compound; space group; case; theory; remark; ΔH_f [eV atom⁻¹]; measured
TiNbC2; R-3m; -; DFT (LDA); doubtful: it includes the strain energy of another functional's geometry; -0.85; -
CoNiGeSi3; R3m; -; DFT (r2SCAN); -; -0.30; -
HfTa2Nb2C5; Imm2; -; DFT (PBE); -; -0.72; -
AlIn3BP5; Cm; -; DFT (r2SCAN); -; -0.29; -
NbWS4; Pm; sheet, 1 monolayer; PBE+D3(BJ); -; -0.94; -
Bi4Se5Te; C2/m; -; PBE+D3(BJ); -; -0.35; -
AuAg9In2; Cmmm; -; PET-MAD-S 1.6 (machine-learned potential); -; -0.03; -
Td-WSe2; Pmn2_1; -; PBE+D3(BJ); -; -0.46; WSe2 (P63/mmc): formation enthalpy = -190 kJ/mol, or -0.64 eV per atom (at 298 K)
FeCoO4; P2/m; sheet, 1 layer; DFT (LDA); doubtful: it includes the strain energy of another functional's geometry; -1.27; -
ordered Sc0.5In0.5N; C2; -; PET-OMat-S+D3(BJ) (machine-learned potential); -; -0.96; -
Fe2CoCu; Pmmm; -; SevenNet-0 (machine-learned potential); doubtful: it relaxed to a cell whose proportions differ from the given one's by over 8%; 0.09; -
Sc2GeSiO7; Cm; -; DFT (PBE); -; -2.85; -